{"compound": "gamma-TaNO", "system": "[001] axis strained uniaxially by -1.5%", "method": "r²SCAN", "volume per atom [Å³ per atom]": 13.4, "experimental value": "unstrained TaNO (C2/m): volume 13.51 Å³/atom (diffraction)"}
{"compound": "RbLi2F3", "space_group": "Immm", "method": "r²SCAN", "computed bandgap energy [eV]": 8.16}
{"compound": "Zr3MoN4", "space_group": "Pmm2", "method": "PBEsol", "E_f [eV/atom]": -1.49}
{"compound": "BaSr3Hg4In4", "space_group": "Pm", "method": "r2SCAN+SOC", "E_f [eV/atom]": -0.64}
{"compound": "Sc2HfO4", "space_group": "Cmmm, #65", "method": "PBEsol", "θD^el [K]": 525.4}
{"compound": "Pt2MgGa", "space_group": "P4/mmm, #123", "method": "HSE06", "computed bandgap energy [eV]": 0.00}
{"compound": "Y6InBiO2", "space_group": "Fm-3m", "system": "+0.5% uniaxial strain along [110]", "method": "PET-OMAD-S (machine-learned potential)", "energy relative to the unstrained structure [meV/atom]": 0.211, "σ (uniaxial, tension positive) [GPa]": 0.602}
{"compound": "L12-ordered Ni3Co", "system": "under biaxial strain of +2.4% in the (001) plane", "method": "PBEsol", "computed bandgap energy [eV]": 0.00}